Calculated properties

## OsP4 (C2221)
r2SCAN results
computed band-gap energy: 0.86 eV
experiment: OsP4 (r, CdP4 type, P21/c): band gap 0.4 eV (powder, 300 to 500 K, thermal gap, twice the resistivity activation energy, resistivity vs temperature)

## Ca₃La₂O₆ (C2/m, monoclinic)
r2SCAN results
computed band-gap energy: 4.13 eV

## CsCaMgCl₅ (C2/c, monoclinic)
HSE06 results
computed band-gap energy: 6.67 eV

## Ba₃Al₂Ge₂ (Immm, orthorhombic)
PBE results
computed band-gap energy: 0.00 eV

## Na₂BeSnS₄ (I4̄2m, tetragonal)
r2SCAN+rVV10 results
computed band-gap energy: 2.62 eV

## LiPt₂AlO₆ (R3, rhombohedral)
HSE06 results
computed band-gap energy: 3.80 eV

## TlMnCrO4 (Pmmn)
r2SCAN+rVV10 results
computed band-gap energy: 0.95 eV

## Zn₃VSiN₅ (P2₁, monoclinic)
HSE06 results
computed band-gap energy: 2.92 eV

## BaMgAsF (P4/nmm, tetragonal)
HSE06 results
computed band-gap energy: 2.20 eV

## KTcO2F (I41/amd)
r2SCAN+rVV10 results
computed band-gap energy: 0.60 eV

## LiF·2H₂O (Pna2₁, orthorhombic)
evGW0 results
computed band-gap energy: 11.37 eV

## Li₇N₂F (Cmcm, orthorhombic)
HSE06 results
computed band-gap energy: 2.34 eV

## SrCaOI₂ (C2/m, monoclinic)
HSE06 results
computed band-gap energy: 4.47 eV

## Cs₂CuSb (Cmcm, orthorhombic)
HSE06 with spin-orbit coupling results
computed band-gap energy: 1.82 eV

## Ag5Au3Hg4P8 (P2/m)
r2SCAN+rVV10 results
computed band-gap energy: 0.17 eV

## hexagonal lithium borohydride
HSE06 results
computed band-gap energy: 8.13 eV

## Te18Cl2 (C2)
r2SCAN+D4 results
computed band-gap energy: 0.61 eV

## ScB₃O₆ (R3, rhombohedral)
r2SCAN results
computed band-gap energy: 4.14 eV

## Mn2NiSn (F-43m)
r2SCAN+rVV10 results
computed band-gap energy: 0.00 eV

## tantalum pentoxide (I4̄m2, tetragonal)
HSE06 results
computed band-gap energy: 0.92 eV
experiment: Ta2O5 (Amm2): band gap 4.0 eV (powder, diffuse reflectance)

## TiNF (I41md)
HSE06 results
computed band-gap energy: 3.12 eV

## SbSe (P3̄m1, trigonal)
HSE06 results
computed band-gap energy: 0.00 eV

## Li5Rh6B4 (P4/mmm)
r2SCAN results
computed band-gap energy: 0.00 eV

## Na₂PtI₆ (R3, rhombohedral)
r2SCAN+rVV10 results
computed band-gap energy: 1.21 eV